{"compound": "rhombohedral BiS2Tl", "space_group": "#166", "system": "ε_[11-20] = -3.6%, uniaxial", "method": "r2SCAN", "remark": "without LO-TO splitting", "highest Γ-point phonon frequency [cm^-1]": 250}
{"compound": "orthorhombic NbO10PTa2", "space_group": "#25", "method": "PBEsol", "remark": "without LO-TO splitting", "highest Γ-point phonon frequency [cm^-1]": 970}
{"compound": "monoclinic GeHf2N4", "space_group": "#6", "method": "PET-OMat-S (machine-learned potential)", "remark": "without LO-TO splitting", "highest Γ-point phonon frequency [cm^-1]": 859}
{"compound": "tetragonal Ba4O12SnZr3", "space_group": "#123", "system": "+2% (001) biaxial strain", "method": "r2SCAN", "remark": "without LO-TO splitting", "highest Γ-point phonon frequency [cm^-1]": 749}
{"compound": "Pt2Mo-type VNi2", "space_group": "Immm", "system": "+2% uniaxial strain along [100]", "method": "MEAM (force field)", "remark": "without LO-TO splitting", "highest Γ-point phonon frequency [cm^-1]": 399}
{"compound": "trigonal BGaP2", "space_group": "#156", "system": "ε_[0001] = -2%, uniaxial", "method": "PET-MAD-S 1.6 (machine-learned potential)", "remark": "without LO-TO splitting", "highest Γ-point phonon frequency [cm^-1]": 744}
{"compound": "monoclinic MgO3Si", "space_group": "#12", "system": "+3% (100) biaxial strain", "method": "LDA", "remark": "without LO-TO splitting", "highest Γ-point phonon frequency [cm^-1]": 1003, "experiment": "unstrained MgO3Si (R-3): highest zone-centre phonon = 802 cm⁻¹ (powder, 293 K, Raman spectroscopy)"}
{"compound": "trigonal HgTe2Zn", "space_group": "#156", "system": "at the lattice parameters of CdZnTe2", "method": "LDA", "remark": "without LO-TO splitting", "highest Γ-point phonon frequency [cm^-1]": 182}
{"compound": "chalcopyrite GeP2Zn", "space_group": "#122", "system": "ε_[001] = +0.5%, uniaxial", "method": "PBEsol", "remark": "without LO-TO splitting", "highest Γ-point phonon frequency [cm^-1]": 385, "experiment": "unstrained GeP2Zn (I-42d): highest zone-centre phonon = 399 cm⁻¹ (optical phonon spectroscopy)"}
{"compound": "tetragonal Al6TiW", "space_group": "#123", "system": "-2.4% (001) biaxial strain", "method": "PBE", "remark": "without LO-TO splitting", "highest Γ-point phonon frequency [cm^-1]": 399}
{"compound": "dhcp Pd", "method": "GFN1-xTB (tight binding)", "remark": "without LO-TO splitting", "highest Γ-point phonon frequency [cm^-1]": 188}
{"compound": "cubic AlNi2Ru", "space_group": "#225", "method": "PET-OMat-S (machine-learned potential)", "remark": "without LO-TO splitting", "highest Γ-point phonon frequency [cm^-1]": 281}
{"compound": "monoclinic LaLiO6TiZr", "space_group": "#10", "method": "MACE-MPA-0 (machine-learned potential)", "remark": "without LO-TO splitting", "highest Γ-point phonon frequency [cm^-1]": 764}
{"compound": "Ga5AlSb6", "space_group": "P31m", "method": "PET-OMat-S (machine-learned potential)", "remark": "without LO-TO splitting", "highest Γ-point phonon frequency [cm^-1]": 290}
{"compound": "Ca2SnTiO6", "space_group": "P4/mmm", "method": "rigid-ion Morse (force field)", "remark": "without LO-TO splitting", "highest Γ-point phonon frequency [cm^-1]": 836}
{"compound": "cubic SrF2", "space_group": "Fm-3m", "system": "at 6 GPa", "method": "PBE", "remark": "without LO-TO splitting", "highest Γ-point phonon frequency [cm^-1]": 306, "experiment": "SrF2 (fluorite, Fm-3m) at ambient pressure: highest zone-centre phonon = 383 cm⁻¹ (300 K)"}
{"compound": "rhombohedral AsBrCd2", "space_group": "#166", "method": "MACE-MPA-0 (machine-learned potential)", "remark": "without LO-TO splitting", "highest Γ-point phonon frequency [cm^-1]": 127}
{"compound": "alpha-Mg", "method": "r2SCAN", "remark": "without LO-TO splitting", "highest Γ-point phonon frequency [cm^-1]": 265, "experiment": "highest zone-centre phonon = 7.23 THz (hcp, 290 K, Γ3+ mode, from force-constant fit to measured phonon data)"}
{"compound": "Cu4ICl3", "space_group": "P-43m", "method": "PBEsol", "remark": "without LO-TO splitting", "highest Γ-point phonon frequency [cm^-1]": 236}
{"compound": "trigonal BaGaGeH", "space_group": "#156", "system": "ε_biax = +4.5% in the (11-20) plane, all other strains zero", "method": "PBE+D3", "remark": "without LO-TO splitting", "highest Γ-point phonon frequency [cm^-1]": 985}
{"compound": "hexagonal WC", "space_group": "P-6m2", "method": "r2SCAN", "remark": "without LO-TO splitting", "highest Γ-point phonon frequency [cm^-1]": 619}
{"compound": "cubic Ca3O4Zn", "space_group": "#221", "method": "SevenNet-l3i5 (machine-learned potential)", "remark": "without LO-TO splitting", "highest Γ-point phonon frequency [cm^-1]": 404}
{"compound": "orthorhombic Si2Sn", "space_group": "#44", "method": "GFN1-xTB (tight binding)", "remark": "without LO-TO splitting", "highest Γ-point phonon frequency [cm^-1]": 478}
{"compound": "tetragonal GePt2SiTi2", "space_group": "#115", "system": "ε_[100] = -3.6%, uniaxial", "method": "AM05", "remark": "without LO-TO splitting", "highest Γ-point phonon frequency [cm^-1]": 343}